DFT-PBEsol gives SrGa2B2N (I4/mmm) an average DOS within approximately ±0.2 eV of the Fermi level of 0.203 states/eV per atom, an isotropically averaged Drude plasma energy of 5.739 eV, an intraband plasma energy for polarisation parallel to the basal plane of 5.650 eV, a c-axis Drude plasma frequency of 5.913 eV, an orientationally averaged ρλ figure of merit of 13.91 10⁻¹⁶ Ω m² and a resistivity–mean free path product in the basal plane of 15.15 10⁻¹⁶ Ω m².
SCAN predicts that ordered Sc0.5Al0.5N (P4/mmm) (+2.4% (001) biaxial strain, out-of-plane dimension fixed) has a computed energy band gap of 1.22 eV.
HISS gives NbPtAl2 (P4/mmm) a volume of 15.4 A^3/atom.
rVV10 predicts that Pt3TeSe5 (P3m1) has a minimum optical phonon frequency ω_min at the Γ point (imaginary modes negative) of 28.09 cm^-1.
r2SCAN+D4 gives B2 KH ((001)-plane biaxial strain: -1.2%) a total (electronic + ionic) dielectric constant of 9.0.
DFT-HSE06 gives Ca2Ag2Al (Immm) (remark: without LO-TO splitting) an ω_max(Γ) of 247 cm^-1.
DFT-HSE06 predicts that SeO2 (P212121) has a computed direct band gap of 4.781 eV.
r2SCAN+SOC gives Cu3MoAs2 (P-4m2) an average DOS within approximately ±0.2 eV of the Fermi level of 0.302 states/eV per atom.
DFT-PBEsol gives CaMg3La2 (P4/mmm) a C33 of 44.62 GPa, a C44 of 31.99 GPa, an isotropically averaged Drude plasma energy of 2.762 eV, an intraband plasma energy for polarisation parallel to the basal plane of 2.732 eV, a c-axis Drude plasma frequency of 2.821 eV and an orientationally averaged ρλ figure of merit of 21.94 10⁻¹⁶ Ω m².
Experiment gives ZnCN2 (I-42d) at ambient pressure a volume of 13.16 Å³/atom (293 K, diffraction). DFT-r2SCAN predicts that ZnCN2 (I-42d) (P = 4 GPa) has a volume of 12.2 A^3/atom.
DFT-PBEsol gives Hf2CSi (P63/mmc) (remark: without LO-TO splitting) an ω_max(Γ) of 596 cm^-1.
optB88-vdW gives CaIrCoSi2 (I-4m2) a volume of 16.2 A^3/atom.
DFT-PBEsol predicts that cubic Cs2NaAlF6 (Fm-3m) ((001)-plane biaxial strain: -2%) has a computed direct band gap of 7.060 eV.
CAM-B3LYP+SOC gives K2InBr5 (C2) a computed direct band gap of 6.746 eV.
DFT-HSE06 predicts that LaNi2As2 (I4/mmm) has a computed energy band gap of 0.00 eV.
DFT-HSE06 predicts that TaCoSi (F-43m) has a computed energy band gap of 1.85 eV.